Calculated properties

[rigid-ion Morse (force field)] ordered Li4Si0.5Ge0.5O4 in Amm2, orthorhombic: volume = 9.5 Å³/atom
[DFT-PBEsol] ordered Hf0.5Ti0.5VO4 in Pm, monoclinic (remark: doubtful): largest spin moment on one atom = 1.007 μB
[DFT-PBEsol] diamond cubic Si in Fd-3m: longitudinal speed of sound in a polycrystal = 8.697 km/s, transverse speed of sound in a polycrystal = 5.140 km/s, elastic Debye temperature = 623.2 K; vs measured: longitudinal speed of sound 8430 m/s, transverse speed of sound 5.41 km/s, Debye temperature 645 K (diamond, 300 K)
[DFT-PBE] PtCs2I6 in Fm-3m, cubic, neutral Pt vacancy, 36-atom cell, from the pure elements (remark: doubtful: it includes the strain energy of another functional's geometry): defect formation energy = 3.16 eV
[optB88-vdW] CSi5 in I-4m2, tetragonal: density of states within about 0.4 eV of the Fermi level = 0.072 states/eV per atom
[DFT-PBEsol] PdLi2O2 in Immm, orthorhombic, (010) surface, 7.6 Å film: electron affinity = 3.33 eV
[DFT-PBEsol] PdPtSi2 in Pmn2_1, orthorhombic, (010) surface, 11.1 Å film: computed band gap = 0.00 eV
[DFT (LDA)] GaIn2P2As in Imm2, orthorhombic, (010) surface, 6.1 Å film: surface energy = 0.87 J/m2
[HSE06@PBE] HfSiO4 in Cmmm, orthorhombic, neutral O vacancy (next to 1 Hf and 2 Si), 24-atom cell: computed widest gap near the Fermi level = 3.329 eV, computed gap between filled and empty levels = 0.928 eV; vs measured: undoped HfSiO4 (amorphous): band gap 6.0 eV
[MS2] CrTaN2 in P-6m2, hexagonal: computed band gap = 0.00 eV
[CHGNet 0.3.0 (machine-learned potential)] ordered Zr0.5Ti0.5O2 in P2_1/m, monoclinic, (010) surface, 7.7 Å film: surface energy = 0.44 J/m2
[HSE06@PBE] HInO2 in Pmn21, (100) surface, 4.9 Å film: ionization energy = 7.44 eV
[DFT-PBEsol] Sn2GeSi5 in P-42m, neutral Si vacancy (next to 1 Ge, 1 Si and 2 Sn), 32-atom cell: computed gap between filled and empty levels = 0.000 eV
[HSE06@PBE] ordered GaP0.4As0.6 in Imm2, orthorhombic, (100) surface, 3.9 Å film: computed band gap = 2.40 eV; vs measured: bulk GaP0.4As0.6 (alloy, F-43m): band gap 1.91 eV (300 K)
[DFT-PBE] PdWSi in Pnma, orthorhombic, (001) surface, 11.2 Å film: mean distance to the nearest neighbour = 2.463 Å, distance between the film's outermost nuclei = 9.894 Å, shortest distance between two atoms = 2.369 Å
[DFT (LDA)] hexagonal CdS, (11-20) surface, 8.4 Å film (remark: doubtful: it includes the strain energy of another functional's geometry): surface energy = 0.46 J/m2
[PBE+D3(BJ)] ordered SnTe0.5SSe0.5 in Cm, monoclinic, isolated sheet, 1 layer: cleavage energy = 0.36 J/m2
[MS2] ordered Mg0.5Zn0.5O in R-3m, rhombohedral, P on the O site (next to 3 Mg and 3 Zn), 1 in 16 (remark: doubtful: it includes the strain energy of another functional's geometry): substitution energy = 7.32 eV
[B3LYP] ordered PbZr0.5Hf0.25Ti0.25O3 in Amm2, orthorhombic (remark: doubtful: it includes the strain energy of another functional's geometry): energy of mixing from Pb2ZrTiO6 and Pb2ZrHfO6 in the Pmm2 structure = 7.363 meV/atom
[WC] ordered In0.5Ga0.5As0.5Sb0.5 in R3m, rhombohedral, (11-20) surface, 8.5 Å film: computed smallest direct gap = 0.967 eV
[DFT-PBE] Al6NbHf in C2/m, monoclinic, (010) surface, 7.8 Å film: work function = 4.19 eV
[DFT-PBEsol] pyrite-type SnO2, (001) surface, 10.2 Å film: surface energy = 1.63 J/m2
[DFT-PBEsol] GeHf3O8 in P-4m2, tetragonal, neutral Hf vacancy (site 2 of 2), 24-atom cell: computed widest gap near the Fermi level = 3.246 eV, computed gap between filled and empty levels = 0.018 eV
[r²SCAN+D4] BiSbSeTe2 in R3m, rhombohedral, isolated sheet, 3 layers (remark: doubtful): ionization energy = 4.76 eV